Calculated properties

r²SCAN predicts that divanadium pentoxide (I4_1) has a volume of 23.4 Å³ per atom. Experimentally, V2O5 (Pmmn) has a volume of 12.80 Å³/atom (292 K, diffraction).

r²SCAN+U+rVV10 gives FeKBr4 (I-42m) a volume of 34.6 Å³ per atom.

r²SCAN+rVV10 gives NiMgSb (I4/mmm) a volume of 19.5 Å³ per atom.

r²SCAN predicts that Sn4Co2La3Sb3 (Cmmm) has a volume of 24.9 Å³ per atom.

r²SCAN gives NiRb5O2 (Immm) a volume of 37.9 Å³ per atom.

r²SCAN+U+rVV10 gives Fe2TeCl2 (I-4m2) a volume of 25.8 Å³ per atom.

r²SCAN gives ZnBeLi4Ge2 (R3m) a volume of 13.2 Å³ per atom.

HSE06 gives bismuthyl fluoride (Cc) a volume of 21.9 Å³ per atom. Experiment gives BiOF (P4/nmm) a volume of 14.57 Å³/atom (diffraction).

HSE06 predicts that TiZnNa2O4 (C222_1) has a volume of 14.2 Å³ per atom.

r²SCAN gives VTiCS (P-3m1) a volume of 11.9 Å³ per atom.

r²SCAN gives InCsH4 (P4/mmm) a volume of 16.2 Å³ per atom.

r²SCAN+rVV10 gives Ti2HfN3Cl3 (Aea2) (spin-unpolarized) a volume of 18.6 Å³ per atom.

r²SCAN predicts that Cu2AlBS4 (I-4) has a volume of 16.1 Å³ per atom.

r²SCAN gives Nb2CuNaS4 (P6_3mc) a volume of 17.2 Å³ per atom.

PBE predicts that IrLaGe (P4/nmm) has a volume of 22.3 Å³ per atom.

r²SCAN predicts that SnGaBa (P3m1) has a volume of 32.0 Å³ per atom.